1T-SnSSe, freestanding sheet, 4 layers | HSE06 (remark: doubtful) | VBM depth below vacuum 6.79 eV
AlGa₄P₅ (100) surface (space group Imm2), 7.8 Å film | PBE+D4 | VBM depth below vacuum 5.44 eV
CuLiClBr (112̄0) surface (space group P3m1), 7.8 Å film | PBE | VBM depth below vacuum 5.26 eV
Li₂O (110) surface (space group Fm3̄m), 13.1 Å film | HSE06@PBE | VBM depth below vacuum 6.15 eV
AlScO₃ (112̄0) surface (space group R3̄), 10.0 Å film | PBE | VBM depth below vacuum 6.18 eV
cubic AlSb (110) surface, 6.5 Å film | LAK | VBM depth below vacuum 5.14 eV [experiment: ionisation energy = 5.22 eV (single crystal, (110) face, 2e+17 carriers per cm³, 300 K, p-type, photoemission threshold)]
beta-Sn₃N₄ (0001) surface, 6.9 Å film | PBE | VBM depth below vacuum 5.80 eV [experiment: Sn3N4 (Fd-3m): ionisation energy = 5.9 eV (film)]
TiZrO₄ (010) surface (space group Pc), 5.0 Å film | PBEsol | VBM depth below vacuum 7.70 eV